Calculated properties

We ran DFT-PBEsol on Sn₇S₂Se₂Te₃ [R-3m] ((0001) plane strained biaxially by +2.4%, remaining dimensions unchanged) and found that its calculated band gap is 0.00 eV. As measured, ZrS3 (P21/m) has a band gap of 2.0 eV (roughly, at an unstated temperature). We ran rev-vdW-DF2 on ZrS₃ [P2₁/m] and found that its calculated band gap is 1.04 eV. When AgCd₂AlSe₄ [Cm] (+3% strain applied along the [100] axis) is calculated with DFT-HSE06, the calculated band gap is 1.13 eV. We ran HSE06+D3(BJ) on CrF₅ [C2/m] (with the lattice vectors of MoF₅) and found that its calculated band gap is 2.97 eV. We ran SCAN on Zr₅TeS₃ [Cm] and found that its calculated band gap is 0.00 eV. We ran TPSS on Ag₇Ga₂ [P-3m1] and found that its calculated band gap is 0.00 eV. When MgSn₂As₂ [Cmc2₁] (uniaxially strained by +2% along [100], zero transverse strain) is calculated with WC, the calculated band gap is 0.00 eV. We ran DFT-HSE06 on Ca6MoWO12 [R-3] (+3% uniaxial strain along [11-20], other dimensions held) and found that its calculated band gap is 4.08 eV.